DFT results

With PBEsol, we obtain for Mg1 Pb7 S1 Se7 (space group Cm, monoclinic) an average volume per atom of 27.1 Å3/atom.
Calculations on Nb1 V2 W9 (space group Immm, orthorhombic) with HSE06 yield an average volume per atom of 15.5 Å3/atom.
Calculations on Al4 As3 Ga1 P2 (space group R3m, rhombohedral) with LDA yield an average volume per atom of 21.3 Å3/atom.
With r2SCAN+rVV10, we obtain for C2 O1 Zr4 (space group C2/m, monoclinic) an average volume per atom of 14.4 Å3/atom.
With SevenNet-0 (machine-learned potential), we obtain for Ca1 Hf3 N1 (space group R-3m, rhombohedral) an average volume per atom of 19.4 Å3/atom.
With PBEsol, we obtain for Al1 Ba2 Ir1 (space group R3m, rhombohedral) an average volume per atom of 35.3 Å3/atom.
Calculations on C3 Ta2 Zr1 (space group C2/c, monoclinic) with PET-OMat-S (machine-learned potential) yield an average volume per atom of 11.7 Å3/atom.
With PBEsol, we obtain for As4 Au4 Bi3 Pd4 Sb1 Sr4 (space group I4mm, tetragonal) an average volume per atom of 23.2 Å3/atom.
Calculations on Pd4Ag3Ga (space group I4/mmm) with PBEsol yield an average volume per atom of 15.2 Å3/atom.
Calculations on Sn1 Ta3 (space group Pm-3n, cubic) with SevenNet-0 (machine-learned potential) yield an average volume per atom of 18.9 Å3/atom. Experimentally, Sn1 Ta3 (Pm-3n) has a volume of 18.36 Å³/atom (diffraction).
Calculations on La4RuCu3 (space group Pmm2) with PET-OMAD-S (machine-learned potential) (remark: doubtful: it relaxed to a cell whose proportions differ from the given one's by over 8%) yield an average volume per atom of 23.3 Å3/atom.
With r²SCAN, we obtain for Pb2 S4 Se1 Sn4 Te1 (space group Cm, monoclinic) an average volume per atom of 29.8 Å3/atom.
With r²SCAN, we obtain for In3 N2 P1 (space group Imm2, orthorhombic) an average volume per atom of 18.5 Å3/atom.
With mBEEF, we obtain for Sc1 Se3 Zr1 (space group P-6c2, hexagonal) an average volume per atom of 24.9 Å3/atom.
Calculations on B1 Hf1 N4 Zr4 (space group Cm, monoclinic) with PET-MAD-S 1.6 (machine-learned potential) yield an average volume per atom of 12.5 Å3/atom.
With r²SCAN, we obtain for FrCs2NbO4 (space group I-42m) an average volume per atom of 26.3 Å3/atom.